Simulation summary

Crystal; Symmetry; Case; Functional; Remark; Result; expt.
zincblende GaBi; F-43m; -3% (110) biaxial strain, out-of-plane dimension fixed; r2SCAN; -; average DOS within approximately ±0.2 eV of the Fermi level 0.059 states/eV per atom; -
monoclinic CdMnS2; Cm; -; r2SCAN; -; me* 0.23 m_0; -
orthorhombic Mo3WS8; Imm2; biaxial ε∥ = -2%, (010) plane; r2SCAN+rVV10; -; calculated band-gap energy 1.07 eV; -
Sc2Te3; -; two-dimensional crystal; PBEsol; -; electron affinity 4.83 eV; -
cubic SrTiO3; Pm-3m; P = 16 GPa; PBE; -; "lowest ω_opt(Γ) (< 0 if imaginary) 123.7 cm⁻¹; average ε∞ 6.192; long-wavelength refractive index n∞ averaged over polarisation directions 2.488; double refraction (ne − no) 0.000"; "SrTiO3 (Pm-3m) at ambient pressure: electronic permittivity = 6.1 (refractive index squared), refractive index = 2.3977 (at 610 nm); SrTiO3 (phase not stated) at ambient pressure: size of the birefringence = 0.001 (single crystal, 99% 18O-substituted, ferroelectric, approximate low-temperature maximum, zero field, rotating analyzer)"
1T-HfSe2; P-3m1; +1.5% biaxial strain in the (0001) plane, other dimensions held; PBE+D3(BJ); -; "mean NN distance 2.681 angstrom; minimum first-shell coordination distance d_min of Hf 2.681 angstrom; d_max from Hf to its first coordination shell 2.681 angstrom"; -
zinc-blende CdTe; F-43m; -; r2SCAN; doubtful; mean atomic volume 35.3 Å³/atom; volume = 34.01 Å³/atom (diffraction)
tetragonal LuBa2Cu3O6; P4/mmm; -; AM05; doubtful: the average over energy may be far from the value at the Fermi level itself, and can even change the other way; average DOS within approximately ±0.4 eV of the Fermi level 0.400 states/eV per atom; -
fluorite-type PtSn2; Fm-3m; -; PBE; -; heat of formation -0.44 eV atom⁻¹; -
Gd5Au9Zn3Si4; P-6; -; PBE+U; -; maximum local spin moment 6.920 μB; -
cubic CaVO3; Pm-3m; P = 6 GPa; LDA; -; average DOS within approximately ±0.2 eV of the Fermi level 0.274 states/eV per atom; -
cubic NaAg3Li4S4; P-43m; -; LDA; -; mean atomic volume 17.2 Å³/atom; -